First-principles data

crystal	space group	method	computed band gap [eV]	experiment
CaC2-type C2Yb	-	r2SCAN+rVV10	0.0	-
B-Ta2O5	C2/c	DD-r2SCANH with spin-orbit coupling	5.3	Ta2O5 (phase not stated): band gap = 3.9 eV
monoclinic B3C4Ce4	P2/m, no. 10	r2SCAN+rVV10	0.0	-
cubic Ir3Pt	Pm-3m, no. 221	r2SCAN meta-GGA	0.0	-
chalcopyrite BCuSe2	-	HSE06 hybrid DFT	2.4	-
tetragonal Na3O4V	P-421c, no. 114	HSE06 hybrid DFT	5.2	-
LiInSe2	Pna21	r2SCAN meta-GGA	2.2	band gap = 2.83 eV (300 K, UV-vis-NIR transmission)
brownmillerite Ba2In2O5	-	HSE06 hybrid DFT	2.2	optical gap = 2.94 eV (at an unstated temperature, by diffuse reflectance spectroscopy, on a polycrystal)
Mg2Ga	P-62c	r2SCAN meta-GGA	0.0	-
ZnBeTe2	Pmn21	HSE06 hybrid DFT	2.6	-
Cs2NaTlF6	Fm-3m	HSE06 hybrid DFT	5.5	-
triclinic BeF6Ni	P-1, no. 2	r2SCAN meta-GGA	1.3	-
orthorhombic O4PbU	Pbcm, no. 57	r2SCAN meta-GGA	1.7	-
hexagonal AlNb5Sn3	P63/mcm, no. 193	r2SCAN meta-GGA	0.0	-
RbYSe2	R-3m	HSE06 hybrid DFT	2.8	-
orthorhombic B3BrO10Pb6	Pbcm, no. 57	HSE06 hybrid DFT	3.9	-
tetragonal BiClLa2O4	P4/mmm, no. 123	r2SCAN meta-GGA	2.6	-
triclinic BiF12O4Sb3	P1, no. 1	HSE06+D3	3.5	-
NbIO6	P312	r2SCAN+rVV10	1.9	-
Tl2CdCl4	Fd-3m	HSE06 hybrid DFT	3.1	-
orthorhombic BrNbO2	Pmn21, no. 31	HSE06 hybrid DFT	3.1	-
tetragonal Ir2P2Rb	I4/mmm, no. 139	r2SCAN+rVV10	0.0	-
monoclinic NaSbSe2	C2/c, no. 15	r2SCAN+rVV10	0.6	NaSbSe2 (Fm-3m): band gap = 1.3 eV (298 K, approximate)
Na2PbF6	P-31m	HSE06 hybrid DFT	5.7	-
rhombohedral In2S5Zn2	R3m, no. 160	r2SCAN+rVV10	0.4	band gap = 2.65 eV (IIIa, 77 K, direct, E perpendicular to c, reflection)
monoclinic Li2MgO4Zr	P2/c, no. 13	r2SCAN+rVV10	4.9	-
tetragonal ordered Mg0.5Zn0.5O	I41/amd, no. 141	HSE06 hybrid DFT	3.8	Mg0.5Zn0.5O (alloy): band gap = 4.5 eV (film)
TaS2	P63mc	r2SCAN+D4	0.0	-
monoclinic Br4GdK	P2/m, no. 10	r2SCAN+rVV10	3.2	-
rhombohedral BaO6SrTi2	R3m, no. 160	HSE06 hybrid DFT	3.7	Ba0.5Sr0.5TiO3 (alloy, Pm-3m): optical gap = 3.05 eV (film, spin-coated at 5500 rpm on Si(100), annealed 850 C, reflectance Tauc plot)
tetragonal BeLi2O2	I-42d, no. 122	GW (G0W0 from r2SCAN)	10.0	-
orthorhombic BeH2O2	Cmc21, no. 36	HSE06 hybrid DFT	6.2	-